Crystal	Symmetry	Case	Theory	Remark	ω_max(Γ) [cm-1]	lab value
zinc-blende CdSe	F-43m	at 6 GPa	DFT (PBEsol)	without LO-TO splitting	196	CdSe (zincblende, F-43m) at ambient pressure: zone-centre TO phonon 169 cm⁻¹ (300 K)
rhombohedral MgGeN2	R3m	-	DFT (PBEsol)	without LO-TO splitting	820	-
orthorhombic ordered Ge0.25Si0.75O2	Immm	+3% biaxial strain in the (010) plane	DFT (PBEsol)	without LO-TO splitting	855	-
hexagonal Ga3ScC3	P-6m2	-	PET-OMat-S (machine-learned potential)	without LO-TO splitting	594	-
cubic ordered In0.75Ga0.25Sb	P-43m	-	DFT (PBE)	without LO-TO splitting	184	-
MgPbO3	R3c	-	MACE-MPA-0 (machine-learned potential)	without LO-TO splitting	603	-
hexagonal Gd2O3	-	-	PET-OMat-S (machine-learned potential)	without LO-TO splitting	459	Gd2O3 (Ia-3): highest zone-centre phonon 569 cm⁻¹ (powder, Raman)
β-MoGe2	I4/mmm	-	DFT (PBEsol)	without LO-TO splitting	264	-